In experiments on CuAlSe2 (I-42d), the volume is 21.54 Å³/atom (diffraction). Within rVV10, CuAlSe2 (copper aluminum selenide) in C2, No. 5 is found to have a V/N of 21.9 Å³/atom.

Within DFT (PBEsol), the potassium thallium iron oxide K2TlFeO4 in I-4, No. 82 (remark: not the ground state) is found to have a V/N of 17.2 Å³/atom.

Within DFT (PBEsol), intermetallic In5Sn2 in C2/m, No. 12 is found to have a V/N of 25.9 Å³/atom.

Within vdW-DF-cx, NaZnCdInS4 in Cm, No. 8 is found to have a V/N of 24.1 Å³/atom.

Within DFT (PBEsol), CuCdHgAlS4 in I-4 is found to have a V/N of 21.3 Å³/atom.

Within r2SCAN meta-GGA, La5NS4 in R-3m is found to have a V/N of 24.0 Å³/atom.

Ba3SrPd2Au in R3m was studied in PET-OMAD-S (machine-learned potential), where its V/N equals 31.8 Å³/atom.

intermetallic TaIrRh in P6_3/mmc, No. 194 was studied in r2SCAN meta-GGA, where its V/N equals 15.2 Å³/atom.

HfMo2Ti2S5Se5 in Cm, No. 8 was studied in r²SCAN+rVV10, where its V/N equals 21.2 Å³/atom.

Zr6GaBi2 in P-62m was studied in PET-OMat-S (machine-learned potential), where its V/N equals 23.0 Å³/atom.

SnGeC4Si2 in I-4 was studied in GFN1-xTB (tight binding), where its V/N equals 11.9 Å³/atom.

CsHO in Pnma, No. 62 was studied in DFT (PBEsol), where its V/N equals 17.5 Å³/atom.

Within DFT (PBEsol), Sn5SiN8 in R-3m, No. 166 is found to have a V/N of 12.3 Å³/atom.

Within r2SCAN meta-GGA, SrRuPF in P4/nmm, No. 129 is found to have a V/N of 17.5 Å³/atom.

intermetallic MgZrAl in P-62m, No. 189 was studied in DFT (PBEsol), where its V/N equals 19.5 Å³/atom.

Within DFT (PBEsol), intermetallic HfAg4Au4 in Cm, No. 8 is found to have a V/N of 17.2 Å³/atom.

Within r²SCAN+rVV10, the lanthanum iron platinum boride LaFePtB2 in F222, No. 22 is found to have a V/N of 14.5 Å³/atom.

intermetallic TiNi4Cu3 in I4/mmm, No. 139 was studied in PET-OMat-S (machine-learned potential), where its V/N equals 11.6 Å³/atom.

Within r2SCAN meta-GGA, Cd2Hg2SeS3 in Cm is found to have a V/N of 26.7 Å³/atom.

Within MACE-MPA-0 (machine-learned potential), Sr4BiSbO in Cmcm is found to have a V/N of 31.5 Å³/atom.

CaLaSe2 in I41/amd was studied in DFT (PBEsol), where its V/N equals 26.3 Å³/atom.

Within r2SCAN meta-GGA, intermetallic WRh5 in P-62m, No. 189 is found to have a V/N of 14.0 Å³/atom.

Within r2SCAN meta-GGA, Na4CdHgSn2Se8 in P-42m, No. 111 is found to have a V/N of 25.7 Å³/atom.

Within SevenNet-l3i5 (machine-learned potential), the chromium molybdenum carbide Cr3MoC2 in Fmm2, No. 42 is found to have a V/N of 9.7 Å³/atom.